- wurtzite zinc monosulfide (space group P6_3mc, hexagonal): PBEsol+D3(BJ) elastic stiffness constant C33 164.7 GPa, elastic stiffness constant C44 26.06 GPa, isotropic Poisson ratio (VRH) 0.353, longitudinal wave speed c_L in a polycrystal 5.490 km s⁻¹, v_t (polycrystal) 2.617 km s⁻¹, Debye temperature derived from elastic moduli 330.0 K [experiment: C33 140.8 GPa, C44 29 GPa (single crystal, ultrasonic), Poisson's ratio 0.31 (single crystal); ZnS (F-43m): transverse speed of sound 2.776 km/s (295 K, Voigt-Reuss-Hill average of measured elastic constants), Debye temperature 339 K (calorimetric, low-temperature heat capacity); ZnS (sphalerite, F-43m): longitudinal speed of sound 5.38 km/s]
- 1T-platinum(IV) selenide: rVV10 elastic stiffness constant C33 42.36 GPa, elastic stiffness constant C44 27.21 GPa [experiment: PtSe2 (layered, P-3m1): C33 31.8 GPa (film, low-frequency Raman and coherent phonon spectroscopy)]
- ScGaO3 (space group R32): GGA-PBEsol elastic stiffness constant C33 289.4 GPa, elastic stiffness constant C44 78.36 GPa, isotropic Poisson ratio (VRH) 0.317, longitudinal wave speed c_L in a polycrystal 7.860 km s⁻¹, v_t (polycrystal) 4.068 km s⁻¹, Debye temperature derived from elastic moduli 616.3 K
- AgMo3 (space group P4/mmm): GGA-PBEsol elastic stiffness constant C33 253.2 GPa, elastic stiffness constant C44 103.0 GPa, ħω_p (directional average) 4.982 eV, free-carrier plasma energy in the ab plane 5.568 eV, ρ_0λ averaged over transport directions 8.709 10⁻¹⁶ Ω m², basal-plane ρλ 7.206 10⁻¹⁶ Ω m²
- chalcopyrite MgSnAs2: GGA-PBEsol elastic stiffness constant C33 68.43 GPa, elastic stiffness constant C44 30.56 GPa, isotropic Poisson ratio (VRH) 0.316, longitudinal wave speed c_L in a polycrystal 4.259 km s⁻¹, v_t (polycrystal) 2.207 km s⁻¹, Debye temperature derived from elastic moduli 243.7 K
- gallium sesquioxide (Ga2O3) (space group R-3, rhombohedral): GGA-PBE elastic stiffness constant C33 235.9 GPa, elastic stiffness constant C44 54.05 GPa, isotropic Poisson ratio (VRH) 0.289, longitudinal wave speed c_L in a polycrystal 6.694 km s⁻¹, v_t (polycrystal) 3.643 km s⁻¹, Debye temperature derived from elastic moduli 551.7 K [experiment: Ga2O3 (C2/m): Debye temperature 738 K; Ga2O3 (β, C2/m): Poisson's ratio 0.295 (Voigt average from measured single-crystal stiffnesses)]
- B4N3P (space group P-6m2, hexagonal): PBE+D3(BJ) elastic stiffness constant C33 27.34 GPa, elastic stiffness constant C44 3.07 GPa
- CuAu-ordered GaP0.5As0.5: r2SCAN meta-GGA elastic stiffness constant C33 127.5 GPa, elastic stiffness constant C44 69.81 GPa, isotropic Poisson ratio (VRH) 0.224, estimated Vickers hardness (empirical correlation) 8.549 GPa, longitudinal wave speed c_L in a polycrystal 5.798 km s⁻¹, v_t (polycrystal) 3.457 km s⁻¹
- MgZn2-type CaLi2: GGA-PBEsol elastic stiffness constant C33 30.47 GPa, elastic stiffness constant C44 7.44 GPa, isotropic Poisson ratio (VRH) 0.279, longitudinal wave speed c_L in a polycrystal 4.991 km s⁻¹, v_t (polycrystal) 2.765 km s⁻¹, Debye temperature derived from elastic moduli 305.1 K
- CsGeI2Br (space group P4/mmm, tetragonal): GGA-PBEsol elastic stiffness constant C33 52.71 GPa, elastic stiffness constant C44 10.21 GPa, isotropic Poisson ratio (VRH) 0.260, longitudinal wave speed c_L in a polycrystal 2.941 km s⁻¹, v_t (polycrystal) 1.675 km s⁻¹, Debye temperature derived from elastic moduli 164.9 K
- CuAu-I-type GaSb0.5As0.5: r2SCAN meta-GGA elastic stiffness constant C33 113.7 GPa, elastic stiffness constant C44 48.71 GPa, isotropic Poisson ratio (VRH) 0.234, estimated Vickers hardness (empirical correlation) 6.209 GPa, longitudinal wave speed c_L in a polycrystal 4.672 km s⁻¹, v_t (polycrystal) 2.754 km s⁻¹
- Ce3ZrO8 (space group P4/mmm, tetragonal): GGA-PBEsol elastic stiffness constant C33 395.8 GPa, elastic stiffness constant C44 55.16 GPa, isotropic Poisson ratio (VRH) 0.321, longitudinal wave speed c_L in a polycrystal 6.708 km s⁻¹, v_t (polycrystal) 3.444 km s⁻¹, Debye temperature derived from elastic moduli 494.6 K